WMoO6 in Pmm2, +1.2% (001) biaxial strain by PBE -> ⟨σ_∥⟩ (tension positive) 4.950 GPa
TaS2, 2D sheet, biaxial strain ε_∥ = +1% by LDA+SOC -> calculated band gap 0.00 eV
BeHg2S2Se in P3m1 by PBE -> V/N 23.6 A^3/atom
Al4PSb3 in Pmm2, biaxially strained by +2% in the (001) plane, cell otherwise fixed by MACE-MPA-0+D3(BJ) (machine-learned potential) (remark: without LO-TO splitting) -> ω_max(Γ) 364 1/cm
RuCoNiAl3 in P4mm by PBE -> mass density 6.643 g cm⁻³, average nearest-neighbor distance 2.518 Å, unit-cell parameter a 2.955 Å, lattice constant c 8.580 Å, average Co-site bond length (14 nearest neighbors) 2.685 Å
alpha-cristobalite SiO2 in P41212 by LDA -> V/N 13.8 A^3/atom; vs experiment: volume = 14.27 Å³/atom (diffraction)
CdZnTe2 in R3m by GLLB-SC -> conduction-band effective mass 0.10 mₑ
rock-salt HfN in Fm-3m by r2SCAN -> V/N 11.5 A^3/atom; vs experiment: volume = 11.53 Å³/atom (diffraction)
ZrHf2NbSi4 in Pmmm by MACE-MPA-0 (machine-learned potential) -> V/N 17.4 A^3/atom
IrCu2Ni in P3m1 by MACE-MPA-0 (machine-learned potential) -> min. optical phonon freq. at Γ (imag. as negative) 34.74 1/cm
CdAs2 in Pna21 by HSE06@PBE -> calculated band gap 1.32 eV; vs experiment: CdAs2 (I4122): band gap = 1.0 eV (approximate value, crystalline)
In3PSb2 in I4/mmm, +0.8% uniaxial deformation along [100] by revPBE -> mean density of states in a window of roughly ±0.2 eV centred on E_F 0.589 states/eV per atom
Cd4P2Se in P-6m2 by r2SCAN -> mean density of states in a window of roughly ±0.2 eV centred on E_F 0.042 states/eV per atom
Heusler TaRu2Al in Fm-3m by PET-MAD-S 1.6 (machine-learned potential) -> aggregate compressional wave velocity V_P 5.687 km/s, polycrystalline shear wave velocity 3.207 km/s, Debye temperature from elastic wave velocities 435.3 K
CrWN2 in P-6m2, -1.5% (0001) biaxial strain by LDA -> mean density of states in a window of roughly ±0.2 eV centred on E_F 0.757 states/eV per atom, average band velocity magnitude at E_F 3.605 10⁵ m/s, largest local magnetic moment (spin contribution) 0.000 μB
BaSrTi2O6 in P4/mmm by PBEsol -> calculated minimum direct band gap 2.071 eV; vs experiment: BaSrTi2O6 (alloy, Pm-3m): smallest direct gap = 3.96 eV (film, optical transmittance)